Computed values

cubic N<sub>4</sub>Si<sub>3</sub> in No. 220, cell parameters taken from Ge<sub>3</sub>N<sub>4</sub> / HSE06@PBE / calculated smallest direct gap 4.372 eV; vs experiment: unstrained N4Si3 (cubic spinel, Fd-3m): band gap 4.8 eV (powder, soft X-ray absorption and emission spectroscopy)
Sn2CGe in R3m, +0.75% biaxial strain in the (0001) plane / PBE / near-Fermi-level density of states (DOS, window half-width ≈ 0.2 eV) 0.175 states/eV per atom